DFT results

r2SCAN run on K2LiAlN2 (Ibam, #72) finished: volume = 14 Å3/atom
r2SCAN run on LiCa6Al (Amm2, #38) finished: volume = 37 Å3/atom
r2SCAN run on CaLaMgH7 (I4mm, #107) finished: volume = 11 Å3/atom
r2SCAN run on Li5DyS4 (R3m, #160) finished: volume = 18 Å3/atom
PBE run on Tl2SiS3 (P-1, #2) finished: volume = 32 Å3/atom
r2SCAN run on Li3Ni2Ga3O8 (R-3m) finished: volume = 9 Å3/atom
r2SCAN run on Ca6La2O9 (P-31m, #162) finished: volume = 16 Å3/atom
r2SCAN+U run on CsYNiF6 (F-43m, #216) finished: volume = 17 Å3/atom
r2SCAN run on Co2N (Fd-3m) finished: volume = 9 Å3/atom; vs measured: Co2N (Pnnm): volume = 9.52 Å³/atom (diffraction)
r2SCAN+rVV10 run on Na4Zn3Ge2P3 (P3m1, #156) finished: volume = 21 Å3/atom
PBE run on Mg2Au (Pnma, #62) finished: volume = 19 Å3/atom; vs measured: volume = 19.01 Å³/atom (diffraction)
r2SCAN run on MnO(SeO3) (P21/m) finished: volume = 12 Å3/atom; vs measured: MnO(SeO3) (Pnma): volume = 13.39 Å³/atom (diffraction)
r2SCAN run on ThMgCd2 (Fm-3m, #225) finished: volume = 25 Å3/atom
r2SCAN+U run on NaAlCrF6 (C2/c) finished: volume = 12 Å3/atom
r2SCAN+rVV10 run on Cs4RhSbCl12 (P4/mmm, #123) finished: volume = 29 Å3/atom
PBE run on CoInO3 (R3c, #161), ISPIN = 1 finished: volume = 11 Å3/atom
r2SCAN run on VO (R-3) finished: volume = 10 Å3/atom; vs measured: VO (Fm-3m): volume = 8.57 Å³/atom (diffraction)
optB86b-vdW run on BiHgOSF (P4/nmm) finished: volume = 18 Å3/atom
r2SCAN run on half-Heusler ZrIrSb finished: volume = 21 Å3/atom
r2SCAN run on ScPdSi (Pnma, #62) finished: volume = 17 Å3/atom
r2SCAN run on KBaF3 (R3c, #161) finished: volume = 22 Å3/atom
r2SCAN run on La7Ir3 (P63mc, #186) finished: volume = 30 Å3/atom
r2SCAN run on CsAsO3 (Cmc21) finished: volume = 22 Å3/atom
r2SCAN run on VCrB8 (P2/m, #10) finished: volume = 8 Å3/atom
r2SCAN run on Rb3Ca2F7 (I4/mmm, #139) finished: volume = 19 Å3/atom
r2SCAN+rVV10 run on I-AuBr finished: volume = 28 Å3/atom; vs measured: volume = 27.85 Å³/atom (diffraction)
HSE06 run on CsRb2OCl (I4/mcm, #140) finished: volume = 33 Å3/atom
r2SCAN run on Ba2SrTeO6 (I4/m, #87) finished: volume = 16 Å3/atom
r2SCAN run on ScAuCd (P-62m, #189) finished: volume = 20 Å3/atom
r2SCAN run on K2PtIrTe4 (P-3m1, #164) finished: volume = 29 Å3/atom
r2SCAN run on CaEuTh2P4 (R-3m) finished: volume = 26 Å3/atom
r2SCAN run on ZnCrF5 (C2/c, #15) finished: volume = 12 Å3/atom